DFT results

According to CHGNet 0.3.0 (machine-learned potential), Pd3Cu5Co (Imm2) (at 5 gigapascals) has a volume per atom of 13 Å^3/atom.

At the PET-OMat-S (machine-learned potential) level, Sn3SeTe2 (P3m1) (33% unlike-species pairs, P3m1 ordering) shows a volume per atom of 31 Å^3/atom.

At the MACE-MPA-0 (machine-learned potential) level, PdTcO4 (P21/c) (+1.5% (001) biaxial strain) shows a volume per atom of 12 Å^3/atom.

At the MACE-MPA-0 (machine-learned potential) level, SnAu2Sb2 (R-3m) (-1.5% (0001) biaxial strain) shows a volume per atom of 25 Å^3/atom.

At the PET-OMat-S (machine-learned potential) level, Ga7MgCaSr (P-4m2) shows a volume per atom of 22 Å^3/atom.

At the r2SCAN level, niobium subnitride (Nb2N) (I41/amd) shows a volume per atom of 13 Å^3/atom.

At the PET-OMat-S (machine-learned potential) level, Co6CrV (P-6m2) shows a volume per atom of 11 Å^3/atom.

According to PET-OMAD-S (machine-learned potential), AlIn2NAs2 (P-3m1) has a volume per atom of 18 Å^3/atom.

According to PBEsol, ordered Rb0.75K0.25InPH (R3m) has a volume per atom of 24 Å^3/atom.

At the vdW-DF3-opt2 level, PtSnHfS6 (P3m1) shows a volume per atom of 21 Å^3/atom.

According to GFN1-xTB (tight binding), PtZr3S6Se2 (R-3m) has a volume per atom of 23 Å^3/atom.

At the r2SCAN level, ordered Cd0.4Zn0.6Se0.2S0.2Te0.6 (Cm) (67% unlike-species pairs, Cm ordering) shows a volume per atom of 28 Å^3/atom.

At the EAM (force field) level, Pd2PtCo (Pmm2) shows a volume per atom of 14 Å^3/atom.

At the r2SCAN level, rhombohedral KO3I (R3m) shows a volume per atom of 18 Å^3/atom. As measured, KO3I (P1) has a volume of 17.78 Å³/atom (diffraction).

At the PBEsol level, ordered Ga0.75Al0.25P0.25Sb0.75 (R3m) shows a volume per atom of 27 Å^3/atom.

According to HISS, GaRhZr (Pnma) has a volume per atom of 17 Å^3/atom.

According to HSE06, NaLi2Y3S6 (C2/m) has a volume per atom of 21 Å^3/atom.

According to WC, MgZn2 (C2/c) has a volume per atom of 16 Å^3/atom. In the lab, MgZn2 (P63/mmc) shows a volume of 16.23 Å³/atom (diffraction).

According to SCAN+rVV10, LaYO3 (R-3) has a volume per atom of 16 Å^3/atom.

At the HSE06 level, Ti3Pt4Bi4 (I-42m) shows a volume per atom of 22 Å^3/atom.

At the PBEsol level, ordered Mg1.5Zn0.5PbS2Se (P1) (-1.5% (001) biaxial strain) shows a volume per atom of 26 Å^3/atom.

According to HSE06, Bi2ScKO6 (R3) has a volume per atom of 15 Å^3/atom.

According to PBEsol, Zn3Au4Zr2 (C2/m) has a volume per atom of 17 Å^3/atom.

According to PBEsol, Ba3SiF2 (Immm) has a volume per atom of 27 Å^3/atom.